DFT (r2SCAN) run on NdPd₂Au in P4/mmm finished: volume per atom = 18.9 Å3/atom
hybrid DFT (HSE06) run on AgInI₄ in I4̄ finished: calculated minimum vertical gap between the valence and conduction bands = 2.99 eV
DFT (PBE) run on AuCu3-type USn₃ finished: net magnetization = 0.00 Bohr magnetons per atom
r²SCAN+rVV10 run on Si₄H₁₁O₂(OH) in P1 finished: mass density = 1.28 g/cc, decomposition energy (negative if stable) = 103 meV/atom, cohesive energy = 3.56 eV atom⁻¹
r²SCAN+rVV10 run on CsPb₂I₅ in Cmmm finished: volume per atom = 46.3 Å3/atom
DFT (r2SCAN) run on Gd₃GaO₆ in Cmc2₁ finished: mass density = 7.64 g/cc, decomposition energy (negative if stable) = -9 meV/atom, cohesive energy = 6.54 eV atom⁻¹
DFT (r2SCAN) run on RbPd2P2 in I4/mmm finished: volume per atom = 22.8 Å3/atom
DFT (r2SCAN) run on BaPbF6 in R-3m finished: volume per atom = 15.9 Å3/atom; vs experiment: volume 15.08 Å³/atom (diffraction)
DFT (r2SCAN) run on PdOsCl6 in R3 finished: mass density = 4.27 g/cc, decomposition energy (negative if stable) = 24 meV/atom, cohesive energy = 3.12 eV atom⁻¹
HSEsol run on SnGe2Cl4 in P-3m1 finished: E_form = -0.75 eV atom⁻¹
r²SCAN+D3 run on (BrCl)(ICl) in Aem2 finished: net magnetization = 0.00 Bohr magnetons per atom
DFT (r2SCAN) run on CrV2O6 in P42/mnm finished: mass density = 4.75 g/cc, decomposition energy (negative if stable) = 32 meV/atom, cohesive energy = 5.83 eV atom⁻¹, density of states at the Fermi level = 0.27 per eV per atom
DFT (PBEsol) run on YNiSi in Pnma finished: volume per atom = 16.5 Å3/atom
DFT (PBE) run on CsFeO₂ in Ima2 finished: volume per atom = 18.8 Å3/atom
PBE+U+D3 run on MnSO₄ in I4̄2m finished: wavenumber of the strongest IR band = 1049 cm-1, integrated molar absorption coefficient of the strongest IR line = 1914 km/mol per formula unit, summed intensity of all IR-active modes per unit volume = 54.33 km/mol per Å³, relative contribution of the strongest band to the total infrared intensity = 51 %, highest zone-centre vibrational wavenumber excluding the longitudinal-optical (LO) shift = 1049 cm-1
DFT (r2SCAN) run on NaLaVO₄ in P4/nmm finished: E_form = -2.95 eV atom⁻¹
r²SCAN+rVV10 run on KGdPdO3 in C2/m finished: calculated minimum vertical gap between the valence and conduction bands = 1.29 eV
DFT (PBE) run on ZrGa₄ in P4/mmm, NM calculation finished: mass density = 6.77 g/cc, cohesive energy = 3.70 eV atom⁻¹, density of states at the Fermi level = 0.39 per eV per atom
DFT (r2SCAN) run on Zr₂TeBr₆ in C2/m finished: calculated minimum vertical gap between the valence and conduction bands = 1.60 eV
DFT (PBE) run on TbPdSb in P6₃mc finished: E_form = -1.08 eV atom⁻¹
DFT (r2SCAN) run on TmPtIn in P6̄2m finished: E_form = -1.14 eV atom⁻¹
DFT (r2SCAN) run on LaZnGa in Pnma finished: calculated energy gap = 0.00 eV
r²SCAN+U run on Cr2F5 in C2/m finished: mass density = 3.29 g/cc, decomposition energy (negative if stable) = 51 meV/atom
r²SCAN+rVV10 run on Ba(BF₄)₂ in C2/m finished: bulk modulus B0 = 47 GPa
DFT (PBE) run on Cs₂CuMnCl₆ in I4/mmm finished: mass density = 3.38 g/cc, decomposition energy (negative if stable) = -11 meV/atom, cohesive energy = 3.12 eV atom⁻¹
DFT (r2SCAN) run on K2Mn5As4 in P-4m2 finished: maximum on-site magnetic moment = 4.28 μB, magnetization = 0.23 T, energy by which FM order is favored over the best competing order = -388 meV per magnetic atom
hybrid DFT (HSE06) run on KCu3Se2 in C2/m finished: calculated minimum vertical gap between the valence and conduction bands = 1.07 eV
DFT (PBE) run on Ag₂Se in P4̄m2 finished: E_form = 0.05 eV atom⁻¹; vs experiment: Ag2Se (α, P212121): formation enthalpy -38.7 kJ/mol (298 K, from 1045-1166 K vapour pressures, torsion Knudsen)
GW (G₀W₀@r²SCAN) run on LuHfTaO₆ in Pc, start: r²SCAN finished: calculated energy gap = 6.04 eV
r²SCAN+rVV10 run on Na2Y2CdTe5 in P3m1 finished: calculated energy gap = 1.44 eV
hybrid DFT (HSE06) run on rhombohedral GdOF finished: calculated minimum vertical gap between the valence and conduction bands = 6.37 eV, mass density = 7.67 g/cc; vs experiment: GdOF (phase not stated): density 7.67 g/cm³
r²SCAN+U run on PbMn₁₉O₂₀ in I4/m finished: volume per atom = 11.3 Å3/atom